Calculated properties

At the DFT-PBE level, 2-MnP4(0 1 0) surface (No. 2) (10.8 Å film) (remark: doubtful) shows a γ_surf of 0.9 J m⁻².
According to DFT-PBE, rhombohedral LaAlO3 has an a of 5.418 Å, a cell length c of 13.20 Å, a crystal density of 6.349 g/cc, a nearest-neighbor distance averaged over all atoms of 2.038 Å and a mean Al–neighbor distance (6 nearest neighbors) of 1.924 Å. In experiments on it, a = 3.792 Å (pseudocubic, 298 K, pseudocubic cell) and the density is 6.51 g/cm³ (pseudocubic perovskite, single crystal, 298 K).
According to DFT-PBEsol, the (0 1 0) facet of orthorhombic yttrium scandium nitride (YSc2N3) (No. 71) (7.0 Å film) (remark: doubtful: it includes the strain energy of another functional's geometry) has a γ_surf of 1.2 J m⁻².
According to SevenNet-0 (machine-learned potential), monoclinic intermetallic Fe3PtPd4Ni4 (No. 6) has a G_Hill of 48.15 GPa, a Hill-averaged Young's modulus of 130.5 GPa and an isotropic Poisson ratio (VRH) of 0.355.
At the DFT-PBEsol level, orthorhombic intermetallic CuAl2(0 1 0) surface (No. 65) (5.8 Å film) shows a work function Φ of 4.5 eV.
At the DFT-PBEsol level, the (1 0 0) facet of tetragonal tantalum zirconium nitride (TaZrN) (No. 129) (7.7 Å film) shows an electronic density of states near the Fermi level (within about 0.2 eV) of 0.838 states/eV per atom.
At the DFT (LDA) level, the (0 1 0) facet of monoclinic mercury phosphide (HgP4) (No. 14) (10.4 Å film) (remark: doubtful: it includes the strain energy of another functional's geometry) shows a γ_surf of 0.7 J m⁻².
According to DFT-PBEsol, monoclinic intermetallic Ni3Sn4 (No. 12) has a cell volume per atom of 17 A^3/atom. Measurements on it find a volume of 17.86 Å³/atom (diffraction).
At the DFT-PBE level, a neutral N interstitial in BN (P-6m2) (36-atom cell) shows a net spin magnetic moment per cell of 0.999 μB and a largest on-site spin moment of 0.202 μB.
According to DFT-PBEsol, the (0 0 1) facet of tetragonal niobium sulfide (NbS2) (No. 141) (7.2 Å film) has a γ_surf of 0.6 J m⁻².
At the DFT (LDA) level, B32 LiAl(1 1 0) surface (4.5 Å film) shows a computed band gap of 0.0 eV. When bulk LiAl (NaTl type, Fd-3m) is measured, the band gap is 0 eV (metallic, no gap).
According to DFT (LDA), hexagonal intermetallic Mg2Sn(10-10) surface (No. 189) (9.7 Å film) has a γ_surf of 0.7 J m⁻².
According to LAK, a neutral vacancy on the palladium sublattice in tetragonal strontium palladium germanide (SrPd2Ge2) (No. 139) (25-atom cell) has an electronic density of states near the Fermi level (within about 0.4 eV) of 0.520 states/eV per atom.
According to DFT (LDA), an ultrathin sheet of monoclinic tantalum palladium sulfide (Ta2PdS6) (No. 12) (1 layer) has a work function Φ of 5.8 eV.
At the PET-MAD-S 1.6 (machine-learned potential) level, MgY2Sb2 (P4/mbm) shows a G_Hill of 35.84 GPa, a Hill-averaged Young's modulus of 87.77 GPa, an elastic stiffness coefficient c11 of 79.32 GPa, an elastic stiffness coefficient c12 of 31.37 GPa, an elastic stiffness coefficient c13 of 39.00 GPa and an elastic stiffness coefficient c33 of 108.7 GPa.
At the DFT (LDA) level, the (0 1 0) facet of orthorhombic hafnium titanium germanide (HfTiGe2) (No. 38) (5.6 Å film) shows a γ_surf of 1.9 J m⁻².
According to PBE+D3(BJ), an ultrathin sheet of rhombohedral MoSTe (No. 160) (2 layers) has a nearest-neighbor distance averaged over all atoms of 2.518 Å, a thickness between the outermost atoms of 9.882 Å and a mean interlayer distance of 6.493 Å.
According to DFT-PBE, NiRu3GeSi (Pmn21) has an electronic density of states near the Fermi level (within about 0.4 eV) of 0.829 states/eV per atom.
At the revTPSS level, orthorhombic HfSiO4 (No. 65) (remark: doubtful: it includes the strain energy of another functional's geometry) shows a ΔHf of -3.0 eV per atom. As measured, HfSiO4 (hafnon (zircon structure), I41/amd) has a formation enthalpy of -2050.6 kJ/mol (298 K, drop solution calorimetry).
According to DFT-r2SCAN, the (11-20) facet of rhombohedral aluminum oxide (Al2O3) (No. 160) (9.1 Å film) has a conduction band minimum below the vacuum level of 2.9 eV. Measurements on Al2O3 (amorphous) find an electron affinity of 3 eV.
At the DFT-PBE level, Rb substituting for Ba (site 1 of 3) in Ba5SrO6 (C2/m) (1 in 10) (remark: doubtful: the moment doesn't fit the electron count, so bands are partly filled on this k-mesh) shows a net spin magnetic moment per cell of 0.697 μB and a largest on-site spin moment of 0.109 μB.
At the DFT-HSE06 level, tetragonal In3PAs2 (No. 119) shows a computed band gap of 0.7 eV. In experiments on In3PAs2 (alloy, F-43m), the band gap is 0.7 eV (0 K, transmission edge and photoluminescence).
According to DFT-PBEsol, half-Heusler TiCoSb(1 1 0) surface (No. 216) (12.5 Å film) (remark: doubtful: it includes the strain energy of another functional's geometry) has a γ_surf of 2.1 J m⁻².
According to DFT-PBEsol, tetragonal Hg2TeS (No. 115) has a cell volume per atom of 30 A^3/atom.
According to DFT (LDA), the (11-20) surface of hexagonal Y2O2S (P-3m1) (7.5 Å film) has an ionisation energy of 4.8 eV.
At the DFT-PBE level, the (010) surface of HfVO4 (Cmmm) (13.3 Å film) shows a largest on-site spin moment of 1.171 μB.
According to DFT-PBEsol, hexagonal Ni2PAs (No. 187) has an electronic density of states near the Fermi level (within about 0.2 eV) of 0.492 states/eV per atom, a ⟨vF⟩ of 5.649 10⁵ m/s, a G_Hill of 56.56 GPa, a Hill-averaged Young's modulus of 152.6 GPa, an elastic stiffness coefficient c11 of 240.7 GPa and an elastic stiffness coefficient c12 of 150.6 GPa.
According to revPBE, neutral hydrogen in an interstitial position in cubic Mg2SiO4 (No. 227) (28-atom cell, from the pure elements) (remark: doubtful: it includes the strain energy of another functional's geometry) has a formation energy of 4.7 eV.
According to DFT-HSE06, trigonal Ge3Sn(10-10) surface (No. 164) (7.2 Å film, hydrogen-capped) has a conduction band minimum below the vacuum level of 3.5 eV.
At the DFT-PBE level, trigonal Al2NP(11-20) surface (No. 156) (3.5 Å film) shows an ionisation energy of 5.7 eV.
According to PET-OMat-S (machine-learned potential), the (100) surface of CoNiSi2 (Pmn21) (4.7 Å film) has a γ_surf of 1.9 J m⁻².
At the DFT-PBE level, rhombohedral LaGaO3(11-20) surface (No. 167) (8.4 Å film) shows an ionisation energy of 6.1 eV.